First-principles data

Compound; Space group; Case; Functional; Remark; Result; experiment
Pb3Sn2S3Se2; Cm; neutral V_Se defect (next to 6 Pb), 30-atom cell; B3PW91; -; "calculated largest gap near E_F 0.960 eV; calculated ε(lowest unoccupied) − ε(highest occupied) 0.960 eV"; -
TiSn2S2Se4; Cm; P_Se defect (site 1 of 4), 1 in 12; HSE06+D3(BJ); -; "calculated largest gap near E_F 0.625 eV; calculated ε(lowest unoccupied) − ε(highest occupied) 0.000 eV"; -
Ca2CdAs2; Cmc2_1; neutral V_As defect (6-fold site), 30-atom cell; DFT (r2SCAN); -; "calculated largest gap near E_F 0.965 eV; calculated ε(lowest unoccupied) − ε(highest occupied) 0.000 eV"; undoped Ca2CdAs2 (Cmc21): band gap = 1.0 eV (UV/vis absorption)
Ga8P2As5Sb; Pm; -; sX-LDA; -; "calculated largest gap near E_F 0.530 eV; calculated ε(lowest unoccupied) − ε(highest occupied) 0.530 eV"; -
Hf2PtS6; P-3m1; neutral Hf_Pt defect, 36-atom cell; DFT-PBEsol; -; "calculated largest gap near E_F 0.750 eV; calculated ε(lowest unoccupied) − ε(highest occupied) 0.750 eV"; -
In2Al5P2As5; R3m; Si_As defect (site 1 of 5), 1 in 20; hybrid DFT (HSE06); -; "calculated largest gap near E_F 1.574 eV; calculated ε(lowest unoccupied) − ε(highest occupied) 0.000 eV"; -
CdI2; -; neutral V_Cd defect in a sheet, 36-atom cell; HISS; -; "calculated largest gap near E_F 3.455 eV; total magnetic moment per cell 2 μ_B; largest on-site spin moment 0.209 μ_B"; -
In3GaSe2S2; Pm; neutral Ga-on-In antisite (next to 1 In, 1 S and 2 Se), 32-atom cell; r²SCANh; -; "calculated largest gap near E_F 1.527 eV; calculated ε(lowest unoccupied) − ε(highest occupied) 1.527 eV"; -
CsRb3Cd2Sn2; Pm; neutral V_Rb defect (site 1 of 3), 32-atom cell; hybrid DFT (HSE06); doubtful: the k-mesh, or the interpolation on it, may be too coarse; calculated largest gap near E_F 0.320 eV; -
Zn6SeTe5; Pm; -; HSEsol; -; "calculated largest gap near E_F 1.799 eV; calculated ε(lowest unoccupied) − ε(highest occupied) 1.799 eV"; -
AgBSe2; P1; -; DFT-PBEsol; -; "calculated largest gap near E_F 0.772 eV; calculated ε(lowest unoccupied) − ε(highest occupied) 0.772 eV"; -
CuBC4N4; P-43m; In_Cu defect, 1 in 4; hybrid DFT (HSE06); -; "calculated largest gap near E_F 3.458 eV; calculated ε(lowest unoccupied) − ε(highest occupied) 0.157 eV; total magnetic moment per cell 2 μ_B"; -
Cu2HgSiS2Se2; C2; neutral S vacancy, 32-atom cell; hybrid DFT (HSE06); -; "calculated largest gap near E_F 1.153 eV; calculated ε(lowest unoccupied) − ε(highest occupied) 1.153 eV"; -
CdIn2O4; I41/amd; Tl substituting for Cd, 1 in 4; r²SCAN+D3(BJ)-ATM; -; "calculated largest gap near E_F 0.894 eV; calculated ε(lowest unoccupied) − ε(highest occupied) 0.000 eV"; -
stannite Cu2ZnGeS4; I-42m; P_Cu defect, 1 in 10; evGW@r²SCAN; -; "calculated largest gap near E_F 1.427 eV; calculated ε(lowest unoccupied) − ε(highest occupied) 1.427 eV"; undoped Cu2ZnGeS4 (stannite, I-42m): band gap = 2.25 eV (300 K, direct)
InGa2Al5As8; Cm; -; DFT-PBEsol; -; "calculated largest gap near E_F 0.883 eV; calculated ε(lowest unoccupied) − ε(highest occupied) 0.883 eV"; -